First-principles data

Q: What does hybrid DFT (HSE06) give for a two-dimensional crystal of TeSe2?
A: The theoretical widest DOS gap near the Fermi level EF is 0.933 eV and the theoretical E_LUMO − E_HOMO is 0.933 eV.

Q: What does hybrid DFT (HSE06) give for the Ti2Rh(001) surface (Cmcm, no. 63) (4.3 Å film)?
A: The average DOS within approximately ±0.2 eV of the Fermi level is 1.034 states/eV per atom.

Task: estimate the DFT (r2SCAN) result for a zinc-on-gold substitution (Zn_Au) in Sr2Au (I4/mcm, no. 140) (1 in 8).
Answer: lattice parameter along the a axis 7.684 angstrom, c-axis length 7.348 angstrom, mean dopant-site bond length (CN = 10) 3.428 angstrom and ΔV_atom/V_atom 0.762 %

Q: What does DFT-PBEsol give for In substituting for Ge (site 1 of 2) in GeS2 (Fdd2) (1 in 12)?
A: The substitution energy E_sub is 0.89 eV.

Q: What does optB88-vdW give for CaSn2S3 (I4/mmm)?
A: The formation energy from the elements is -1.28 eV per atom.

Task: estimate the DFT (r2SCAN) result for the Y4Ge2N(001) surface (I4/mmm, no. 139) (15.1 Å film).
Answer: average DOS within approximately ±0.2 eV of the Fermi level 0.601 states/eV per atom

Q: What does DFT-PBEsol give for P substituting for Se (site 2 of 3) in Mg2Pb5S4Se3 (Cm) (1 in 9)?
A: The substitution energy E_sub is 1.91 eV.

Q: What does rev-vdW-DF2 give for a two-dimensional crystal of WMoS3Te (Pm, no. 6) (2 layers)?
A: The hole effective mass (harmonic mean over directions) is 2.989 m0.

Q: What does SG4 give for the (100) surface of LaRuIrB2 (I-4m2) (5.9 Å film) (remark: doubtful)?
A: The average DOS within approximately ±0.2 eV of the Fermi level is 0.611 states/eV per atom.

Q: What does HSE03+SOC give for BaMgAgGa (R3m, no. 160)?
A: The theoretical energy band gap is 0.00 eV.

Task: estimate the DFT (LDA) result for the (100) face of Rb2AgBiCl6 (rubidium silver bismuth chloride) (I4/m, no. 87) (3.7 Å film).
Answer: ionization energy 5.63 eV

Task: estimate the hybrid DFT (HSE06) result for a neutral Al vacancy (site 3 of 4) in GaAl7P8 (P-42m) (64-atom cell).
Answer: theoretical widest DOS gap near the Fermi level EF 1.083 eV, theoretical E_LUMO − E_HOMO 0.958 eV, total spin moment ms of the cell 3 μB and maximum site-projected spin moment 0.369 μB

Task: estimate the r²SCAN+D3(BJ) result for Ga5NP3As (R3m).
Answer: theoretical energy band gap 0.00 eV

Task: estimate the DFT (r2SCAN) result for Mg4La4Zn3CdIn4 (P-43m, no. 215).
Answer: formation energy from the elements -0.42 eV per atom

Task: estimate the DFT-PBEsol result for a neutral P-on-As antisite in In3PAsSb (P-4m2) (24-atom cell, from the pure elements).
Answer: E_f 0.04 eV

Task: estimate the r²SCAN+D3(BJ) result for a neutral missing barium atom (v_Ba) (site 1 of 2) in KBa2TlI6 (R3, no. 146) (30-atom cell, from the pure elements) (remark: doubtful: it includes the strain energy of another functional's geometry).
Answer: E_f 7.60 eV

Q: What does BEEF-vdW give for YGaI2Cl2 (P-1, no. 2)?
A: The volume per atom is 39.2 Å³/atom.

Q: What does hybrid DFT (HSE06) give for the CrFe3Sb4(10-10) surface (P-3m1, no. 164) (3.4 Å film) (remark: doubtful: it includes the strain energy of another functional's geometry)?
A: The γ_surf is 0.42 J m⁻².

Task: estimate the r²SCAN+rVV10 result for Mg substituting for Fe in bcc Fe (Im-3m) (1 in 32).
Answer: average DOS within approximately ±0.4 eV of the Fermi level 0.724 states/eV per atom, near-EF spin polarization -60.33 %, total spin moment ms of the cell 81.45 μB and maximum site-projected spin moment 2.792 μB

In the lab, BaO2 (I4/mmm) shows a volume of 16.52 Å³/atom (diffraction).
Q: What does DFT-PBEsol give for BaO2 (barium peroxide) (Pnma, no. 62)?
A: The volume per atom is 19.8 Å³/atom.

Q: What does DFT (r2SCAN) give for Ga substituting for Cd in Cu2CdSiS2Se2 (C2) (1 in 4)?
A: The substitution energy E_sub is 1.07 eV.

Task: estimate the r²SCAN+D3(BJ) result for a two-dimensional crystal of InClBr2 (P1, no. 1) (2 layers).
Answer: EA 4.16 eV

Q: What does MS2 give for H8N2ClF (F-43m, no. 216)?
A: The theoretical energy band gap is 5.84 eV.

Task: estimate the TASK result for BaAg2SiSTe3 (Cm).
Answer: theoretical widest DOS gap near the Fermi level EF 1.646 eV and theoretical E_LUMO − E_HOMO 1.646 eV